Simulation summary

At the r2SCAN meta-GGA level, Ga₅N₂P₂As [#160] shows a density of states within about 0.2 eV of the Fermi level of 0.062 states/eV per atom.
According to r2SCAN meta-GGA, AlIn₂N₃ [#71] has a density of 7.325 g/cm³, a mean distance to the nearest neighbour of 2.167 Å, a lattice constant a of 3.135 Å, a lattice constant b of 4.529 Å, a lattice constant c of 9.537 Å and a mean distance from the In site to its 6 nearest neighbours of 2.290 Å.
According to PBE+U, Fe₃V₄LiO₁₂ [#148] has a lattice constant a of 10.48 Å and a lattice constant c of 6.514 Å.
According to DFT-LDA, Ir3Pd [Pm-3m] has a density of states within about 0.2 eV of the Fermi level of 1.572 states/eV per atom, a mean Fermi velocity of 3.722 10⁵ m/s, a shear modulus (Hill average) of 158.7 GPa, a Young's modulus (Hill average) of 415.0 GPa, an elastic constant C11 of 508.6 GPa and an elastic constant C12 of 284.0 GPa.
At the DFT (PBEsol) level, TiCrCN [#160] (-1% (0001) biaxial strain) shows a lattice constant a of 2.930 Å, a lattice constant c of 14.26 Å, a density of 5.916 g/cm³, a mean distance to the nearest neighbour of 2.037 Å, a shortest distance from N to its first shell of neighbours of 2.078 Å and a longest distance from N to its first shell of neighbours of 2.092 Å.
At the DFT (PBEsol) level, a sheet of MoSSe (-0.75% uniaxial strain in its plane, at right angles to a shortest lattice vector) (remark: doubtful) shows an electron affinity of 4.33 eV.
At the HSE06@PBE level, an atomically thin sheet of SnZrN₂Cl₂ (both in-plane lattice constants changed by -2%) shows a calculated smallest direct gap of 2.965 eV.
According to DFT (PBE), TaTiRu2 [P4/mmm] (+3% shear strain between [110] and [001]) has a mean Fermi velocity of 3.279 10⁵ m/s, an energy relative to the unstrained cell of 3.896 meV/atom and a shear stress of 2.731 GPa.
According to r2SCAN meta-GGA, cinnabar-type HgTe (at p = 2 GPa) (remark: without LO-TO splitting) has a highest zone-center phonon frequency of 172 cm⁻¹. Measurements on HgTe (zinc blende, F-43m) find a highest zone-centre phonon of 116 cm⁻¹ (film, 1.5 K, resonant Raman scattering).
According to DFT-LDA, CuSn₂CdO₄ [#44] (remark: doubtful: it includes the strain energy of another functional's geometry) has a formation energy of -1.07 eV per atom.
According to r²SCAN+rVV10, TaReS2Te2 [P3m1] (remark: doubtful: it includes the strain energy of another functional's geometry) has a formation energy of -0.44 eV per atom.
At the MACE-MPA-0+D3(BJ) (machine-learned potential) level, NaLiTaNbSe6 [R3] shows a volume of 22.6 Å³ per atom.